Computed values

| Compound | Space group | Theory | Result | lab value |
|---|---|---|---|---|
| CsLi$_2$Br$_3$ | Immm | r²SCAN+rVV10 | formation enthalpy -1.84 eV/atom | - |
| LaCu$_2$AuSi | I4mm | r2SCAN | shear modulus G 22 GPa; elastic modulus (E) 63 GPa | - |
| NaAgFe2Se4 | Cm | r²SCAN+rVV10 | maximum atomic magnetic moment μ$_{max}$ 3.44 μB; saturation magnetization 0.00 T; E(lowest non-FM order) − E(FM) -379.4 meV per magnetic atom | - |
| HgIn2S4 | Fd-3m | a Pourbaix diagram (r²SCAN+rVV10, with tabulated energies of ions and oxides) | maximum fraction of atoms other than O and H dissolved or released as gas at pH 1 between −0.7 and 0.7 V 100 %; Pilling–Bedworth ratio for the O-containing solids formed at the material's least stable point from −0.7 to 0.7 V at pH 1 0.0; max. ΔG$_{pbx}$ (pH 1, −0.7 to 0.7 V) 1.83 eV/atom | - |
| Tl$_2$BaSe$_2$ | P-3m1 | r2SCAN | theoretical E$_{gap}$ 1.78 eV | - |
| YScCl$_3$ | C2/m | HSEsol | theoretical min. direct gap 1.34 eV; crystallographic density D$_x$ 3.17 g/cc | - |
| Li$_2$CoI$_4$ | I-42m | r²SCAN+U+rVV10 | crystallographic density D$_x$ 4.02 g/cc; decomposition energy (negative if stable) 11 meV atom⁻¹ | - |
| NaCoGeO$_4$ | P2/c | r2SCAN | crystallographic density D$_x$ 4.72 g/cc; decomposition energy (negative if stable) 9 meV atom⁻¹; cohesive energy E$_c$ 4.75 eV/atom | - |
| CsCeCuSe$_3$ | Cmcm | HSE06 | theoretical E$_{gap}$ 1.58 eV | - |
| NaFeF3 | P-1 | r²SCAN+U | volume per atom 12.9 A^3/atom | NaFeF3 (Cmcm): volume 11.95 Å³/atom (300 K, diffraction) |
| Mn6RuGe | Fm-3m | r2SCAN | formation enthalpy -0.10 eV/atom | - |
| VRh$_2$Pd$_2$ | Cmcm | r2SCAN | crystallographic density D$_x$ 11.15 g/cc; cohesive energy E$_c$ 5.02 eV/atom; density of states at the Fermi energy 0.938 per eV per atom | - |